Ca5SrP4 (space group #164) was studied in LAK, where its volume equals 28 Å³/atom.
Within r²SCAN, Ni3Mn2MgSi3 (space group #62) is found to have a volume of 13 Å³/atom.
AuKSb (space group #63) was studied in GGA-PBEsol, where its volume equals 31 Å³/atom.
Within GGA-PBE, KMgFeH7 (space group Cmme) is found to have a volume of 10 Å³/atom.
Ca3Ge (space group #62) was studied in GGA-PBE, where its volume equals 32 Å³/atom.
Ni2WNbB2 (space group #31) was studied in GGA-PBE, where its volume equals 11 Å³/atom.
Be2VF7 (space group Imma) was studied in r2SCAN+U, where its volume equals 23 Å³/atom.
Na2ZnC4O8 (space group #2) was studied in HSE, where its volume equals 14 Å³/atom.
RhTeF (space group #194) was studied in r2SCAN+rVV10, where its volume equals 21 Å³/atom.
ClF5 (space group #79) was studied in r²SCAN, where its volume equals 15 Å³/atom.
hollandite TiO2 (space group I4/m) was studied in r²SCAN, where its volume equals 13 Å³/atom. In the lab, TiO2 (P42/mnm) shows a volume of 10.41 Å³/atom (diffraction).
Within r2SCAN+rVV10, TlAl3Te5 (space group P21) is found to have a volume of 33 Å³/atom.
Within r2SCAN+U, VPdF6 (space group #10) is found to have a volume of 15 Å³/atom.
C2H6O2Se (space group #15) was studied in r2SCAN+D4, where its volume equals 10 Å³/atom. Experiment gives it a volume of 10.22 Å³/atom (243 K, diffraction).
MnPr2BaS5 (space group #140) was studied in r²SCAN, where its volume equals 24 Å³/atom. Experiment gives it a volume of 23.84 Å³/atom (diffraction).
Within GGA-PBE, Pb2U7B10 (space group #164) is found to have a volume of 14 Å³/atom.
FeB-type CuLa was studied in r²SCAN, where its volume equals 25 Å³/atom.
Within r²SCAN, FeMn8Ge (space group #141) is found to have a volume of 14 Å³/atom.
Within r²SCAN, AlAgCsF6 (space group #15) is found to have a volume of 16 Å³/atom. In experiments on AlAgCsF6 (Pnma), the volume is 15.37 Å³/atom (diffraction).
CuAu-ordered AlGaAs2 (space group #115) was studied in r2SCAN+rVV10, where its volume equals 23 Å³/atom.
Cr4Na3O12 (space group #5) was studied in r2SCAN+U, where its volume equals 14 Å³/atom.
Within r2SCAN0, KZnP3O9 (space group P-6c2) is found to have a volume of 13 Å³/atom.
TiNiLi2O4 (space group #119) was studied in r²SCAN, where its volume equals 9 Å³/atom.
TaLa2LiO6 (space group #148) was studied in HSE, where its volume equals 13 Å³/atom.